Computed values

Task: estimate the DFT-PBEsol result for RbO2Cl in Cmcm (+1.8% shear strain between [001] and [100]).
Answer: calculated smallest direct gap 2.888 eV

Q: What does hybrid DFT (HSE06) give for seifertite (silicon dioxide)?
A: The calculated smallest direct gap is 7.863 eV.
Measurements on SiO2 (P42/mnm) find an optical gap of 8.75 eV (single crystal, 290 K, optical absorption threshold).

Task: estimate the MVS result for 2H-molybdenum ditelluride.
Answer: calculated smallest direct gap 1.112 eV
In experiments on MoTe2 (P63/mmc), the smallest direct gap is 1.03 eV (room-temperature photoluminescence).

Task: estimate the MS2 result for barium peroxide in Immm.
Answer: calculated smallest direct gap 2.540 eV